compound  symmetry  case  method  remark  result  measured
orthorhombic LiMgVO₄  Cmcm  -  HSE06  -  calculated band gap 5.23 eV  band gap = 3.43 eV (powder, UV-Vis diffuse reflectance)
tetragonal CaC₂  I4/mmm  -  r2SCANh  -  calculated least direct gap 3.53 eV  -
Ruddlesden-Popper Sr₂TiO₄  I4/mmm  at the r2SCAN geometry  PBEsol with ACBN0's U's  -  calculated band gap 3.22 eV  band gap = 3.52 eV (powder, 295 K, diffuse reflectance)
α-Sm  -  -  vdW-DF3-opt2  -  volume 32.2 Å³ per atom  volume = 33.12 Å³/atom (diffraction)
cubic GaV₄S₈  -  -  SCAN  -  spin moment of V 1.15 μB  GaV4S8 (rhombohedral lacunar spinel, R3m): ordered moment = 0.22 μB (for V, 1.5 K, powder neutron diffraction)
rock-salt YbAs  -  -  HSE06+D3  -  spin moment of Yb 0.97 μB  ordered moment = 0.85 μB (for Yb)
WOCl4  I4  -  optB86b-vdW  without LO-TO splitting  highest zone-center phonon 775 cm⁻¹  -
scheelite-type PbWO4  I41/a  -  PBE+D3  D3 may have made this false; of the electrons alone, at long wavelengths  refractive index 2.20; birefringence 0.0669  refractive index = 2.17 (scheelite, single crystal, at 600 nm, lower of two principal indices), size of the birefringence = 0.08 (stolzite, at 589 nm)
monoclinic CeWO₄Cl  Pc  -  r2SCAN+D4  -  spin moment of Ce 0.94 μB  -
rhombohedral CsYTe₃O₈  R3̄  -  r2SCAN+D4  -  calculated least direct gap 3.88 eV  -
sulvanite Cu3VS4  P-43m  -  r2SCAN  -  lattice constant a 5.386 Å  a = 5.37 Å (cubic, primitive cell)
tetragonal Li₂PbGeS₄  I4̄2m  at the r2SCAN geometry  DD-r2SCANH with spin-orbit coupling  -  calculated least direct gap 2.54 eV  -
rhombohedral Na₂Mg(CO₃)₂  R3̄  -  PBE  -  elastic constant C33 87.4 GPa; elastic constant C44 18.5 GPa; elastic constant C66 59.1 GPa  -
orthorhombic BaEr₂ZnO₅  Pnma  at the r2SCAN+D4 geometry  r2SCAN  -  electronic permittivity 4.20  -
tetragonal LaOCl  -  -  HSE06  -  formation energy -3.33 eV per atom  formation enthalpy = -1018.8 kJ/mol (tetragonal, 298 K)
tetragonal BiOCl  -  -  PBE  -  formation energy -1.26 eV per atom  formation enthalpy = -366.9 kJ/mol (298.15 K)